YGa₃O₆ [P6₃/mmc]
functional: r²SCAN
volume: 10 Å³/atom

BiOsO₄ [P1̄]
functional: HSE
volume: 15 Å³/atom

KNaTiF₆ [P312]
functional: r²SCAN
volume: 16 Å³/atom

Pd₂InF₇ [P2₁2₁2]
functional: r²SCAN
volume: 14 Å³/atom

C₃Sb₅As [P1̄]
functional: r2SCAN+rVV10
volume: 23 Å³/atom

La₃Hf₄N₃ [R3]
functional: r²SCAN
volume: 20 Å³/atom

La₃Nb₂Ge₂ [Cmcm]
functional: r²SCAN
volume: 27 Å³/atom

BaNi₃Se₄ [Cm]
functional: r²SCAN
volume: 25 Å³/atom

CuFeO₂ [I2₁3]
functional: r2SCAN+U
volume: 17 Å³/atom
observed: CuFeO2 (R-3m): volume = 11.41 Å³/atom (diffraction)

LaYTe₃ [C2/c], without spin polarization
functional: r2SCAN+rVV10
volume: 38 Å³/atom

LiMn₂H₄ [Fd3̄m]
functional: r²SCAN
volume: 8 Å³/atom

CsTe₃I [P2₁]
functional: r²SCAN
volume: 47 Å³/atom

CeThO4 [I41/amd]
functional: r²SCAN
volume: 14 Å³/atom

Sc₆Ir₂B [P4/mmm]
functional: r²SCAN
volume: 20 Å³/atom

BeMoO₄ [P3̄], without spin polarization
functional: r2SCAN+rVV10
volume: 16 Å³/atom

VSb3S6 [C2/m]
functional: r2SCAN+rVV10
volume: 23 Å³/atom